V2SnI6 (P-3m1) by r2SCAN+rVV10 -> volume 34.6 Å³/atom
Zn3Si8N10 (P21/m) by r²SCAN -> volume 12.8 Å³/atom
LaNaSe2 (I41/amd) by r2SCAN+rVV10 -> volume 28.0 Å³/atom
GeSi2N4 (Pm) by r²SCAN -> volume 11.0 Å³/atom
BOI (Pnma) by rev-vdW-DF2 -> volume 23.3 Å³/atom
scheelite-type CaMoO4 (I41/a) by r2SCAN+rVV10 -> volume 12.8 Å³/atom [experiment: volume 12.98 Å³/atom (diffraction)]
Y2La4O9 (C2/m) by r²SCAN -> volume 15.5 Å³/atom
AgMg2InS4 (I-42m) by r2SCAN+rVV10 -> volume 23.3 Å³/atom